DFT results

tetragonal Ir4Pt5 (space group I4/mmm, tetragonal), at the lattice parameters of Co4Pt5 by LDA -> D(E) averaged from about 0.2 eV below to about 0.2 eV above EF 1.165 states/eV per atom
cubic KVCl6 (space group F-43m, cubic) by HSE06 (remark: doubtful) -> electron band mass 2.24 m0
trigonal InGaNSb (space group P3m1, trigonal) by SevenNet-l3i5 (machine-learned potential) (remark: without LO-TO splitting) -> highest phonon wavenumber at q = 0 (without LO–TO splitting) 398 1/cm
tetragonal Ta4Pd (space group I4/m, tetragonal), at 2.5 GPa by r²SCAN -> volume per atom 17 Å³ per atom
monoclinic Nb3Mo2CrC2N4 (space group Cm, monoclinic) by PBEsol -> D(E) averaged from about 0.4 eV below to about 0.4 eV above EF 0.363 states/eV per atom
rhombohedral Sn3Si4C3 (space group R3m, rhombohedral) by r²SCAN -> volume per atom 18 Å³ per atom
tetragonal TiCo2P2 (space group I4/mmm, tetragonal), at the lattice parameters of ZrCo2P2 by HSE06 -> calculated VBM–CBM gap 0.0 eV
monoclinic C26H8F4N4S2 (space group P2_1/c, monoclinic), at 0.5 GPa by r2SCAN+D3(BJ) -> directional harmonic mean hole mass ⟨1/mh*⟩⁻¹ 2.830 m0
Ba2Cu2PAs (space group P-6m2) by rSCAN -> volume per atom 24 Å³ per atom
cubic Ca6Tl2O (space group Fm-3m, cubic) by r²SCAN -> volume per atom 27 Å³ per atom
hexagonal ZrW2AlC2 (space group P6_3/mmc, hexagonal) by HSE06 (remark: doubtful: the average over energy may be far from the value at the Fermi level itself, and can even change the other way) -> D(E) averaged from about 0.4 eV below to about 0.4 eV above EF 0.347 states/eV per atom
SrRuSn3 (space group I4mm) by PET-OMat-S (machine-learned potential) -> formation energy -0.3 eV atom⁻¹
tetragonal MgZr2ScRu2 (space group P4/mmm, tetragonal) by vdW-DF (remark: doubtful: it includes the strain energy of another functional's geometry) -> energy relative to the ordered I4mm structure 6.049 meV/atom
orthorhombic Nb2CrSi6 (space group C222, orthorhombic) by TPSS -> D(E) averaged from about 0.2 eV below to about 0.2 eV above EF 0.403 states/eV per atom
tetragonal germanium(IV) sulfide (GeS2) (space group I-42d, tetragonal), uniaxial strain ε = -3% along [001] by HSE06 -> volume per atom 25 Å³ per atom; vs experiment: unstrained GeS2 (I-42d): volume = 22.88 Å³/atom (diffraction)
monoclinic PdPt3Si4 (space group Cm, monoclinic) by r²SCAN -> volume per atom 15 Å³ per atom
monoclinic CdBr3 (space group C2, monoclinic) by HSE06 -> electron band mass 0.96 m0
orthorhombic CoPtPd2 (space group Pmmm, orthorhombic) by HSE06 -> volume per atom 15 Å³ per atom
orthorhombic indium tungstate (In2W3O12) (space group Pbcn, orthorhombic), under biaxial strain of +3% in the (001) plane, other dimensions fixed by DD-RSH-CAM -> calculated VBM–CBM gap 8.3 eV
Hg2SO4 (space group P2/c) by PET-OMat-S+D3(BJ) (machine-learned potential) -> volume per atom 17 Å³ per atom; vs experiment: volume = 16.61 Å³/atom (diffraction)
Li2Al2SiS6 (space group Cc) by PBEsol -> formation energy -1.1 eV atom⁻¹
C13H11Br2N2Sb (space group Cm), -1% biaxial strain in the (001) plane by PBEsol -> volume per atom 13 Å³ per atom; vs experiment: unstrained C13H11Br2N2Sb (Cm): volume = 12.23 Å³/atom (120 K, diffraction)
trigonal CaPb2Nb3O9 (space group P-3m1, trigonal) by PBEsol+DMFT -> calculated VBM–CBM gap 0.0 eV
rhombohedral AmAs (space group R-3m, rhombohedral) by r²SCAN (remark: not the ground state) -> formation energy -1.3 eV atom⁻¹
rhombohedral LaLuRu2O6 (space group R3, rhombohedral) by PBEsol -> D(E) averaged from about 0.2 eV below to about 0.2 eV above EF 0.562 states/eV per atom, spin polarization ratio near the Fermi energy -70.48 %, highest spin magnetic moment among all atomic sites 0.819 Bohr magnetons
trigonal Pb5HgSe3Te3 (space group P3m1, trigonal) by HSE06 -> formation energy -0.4 eV atom⁻¹
cubic Y4Ir7Pb6 (space group Im-3m, cubic), [001] axis strained by +1%, remaining dimensions unchanged by PBEsol -> calculated VBM–CBM gap 0.0 eV
hexagonal tungsten diselenide (WSe2) (space group P-6m2, hexagonal), +3.6% shear deformation between [11-20] and [1-100] by r2SCAN+rVV10 -> mean nearest-neighbour distance 2.520 Å, shortest Se nearest-neighbour distance 2.520 Å, longest Se bond length in the first coordination shell 2.548 Å
O1-NiO2 (space group P-3m1), +1.5% uniaxial strain along [0001] by LAK -> calculated smallest valence-to-conduction band gap at the same k-point 1.876 eV
monoclinic IrNiCu5 (space group Cm, monoclinic) by PBEsol -> formation energy 0.1 eV atom⁻¹
cubic Ba2CdWO6 (space group Fm-3m, cubic), at the lattice parameters of Ba2ZnWO6 by RS-DDH -> calculated VBM–CBM gap 4.7 eV
orthorhombic perovskite strontium zirconium oxide (space group Pnma, orthorhombic), under biaxial strain of +3% in the (100) plane, other dimensions fixed by PBEsol -> E_strain 26.56 meV/atom, mean biaxial stress (tension positive) 9.700 GPa